First-principles data

Crystal  Symmetry  System  Method  Remark  Result  experimental value
monoclinic PtPd3Si4  Pm, No. 6  -  r2SCAN  -  mean atomic volume 14.9 Å^3/atom  -
cubic K2TaCl6  Fm-3m, No. 225  0.5 GPa  PBE  -  density of states within about 0.2 eV of the Fermi energy 0.771 states/eV per atom  -
tetragonal VMoC2  P4/mmm, No. 123  -  MACE-MPA-0 (machine-learned potential)  without LO-TO splitting  maximum zone-center phonon frequency (no LO-TO splitting) 496 cm^-1  -
delta-WN  -  -  PBE  -  unit cell dimension a 2.867 Å; cell parameter along the c axis 2.914 Å; theoretical density 15.83 g/cc; ⟨d_NN⟩ 2.205 Å; smallest first-neighbour distance of tungsten 2.205 Å; longest W bond length in the first coordination shell 2.205 Å  a = 2.893, c = 2.826 Å (hexagonal, WC type (Bh), possibly oxygen-containing), density 15940 kg/m³ (hexagonal)
BiMn5Ni2O12  Cm  -  r2SCAN  -  net spin moment 1.10 Bohr magnetons per atom  -
hexagonal TaAsCl  P6_3mc, No. 186  -  LDA  -  density of states within about 0.4 eV of the Fermi energy 0.582 states/eV per atom  -
tetragonal Sr3HfTiO7  I4mm, No. 107  ε_biax = +2% in the (110) plane  r2SCAN  -  hole conductivity effective mass (directional harmonic mean) 1.489 mₑ; elastic strain energy 9.241 meV atom⁻¹; mean in-plane normal stress in the tension-positive convention 5.380 GPa  -
hexagonal BiTeCl  P6_3mc, No. 186  ε_biax = +3% in the (0001) plane  PBE+D3(BJ)  doubtful  ε(0) 27.4  -
tetragonal PtS  P4_2/mmc, No. 131  ε_biax = -1% in the (001) plane  optB88-vdW  -  mean atomic volume 19.0 Å^3/atom  unstrained PtS (P42/mmc): volume 18.36 Å³/atom (diffraction)
TiW4  Fmmm  -1.6% biaxial strain in the (001) plane  EAM (force field)  -  elastic strain energy 13.34 meV atom⁻¹; mean in-plane normal stress in the tension-positive convention -8.508 GPa  -
cubic Sr2TiSnO6  Fm-3m, No. 225  -  rVV10  doubtful  effective mass of electrons 3.26 mₑ  -
HfMoP2  Imm2  -1.6% uniaxial strain along [001]  PBEsol  -  mean atomic volume 15.6 Å^3/atom  -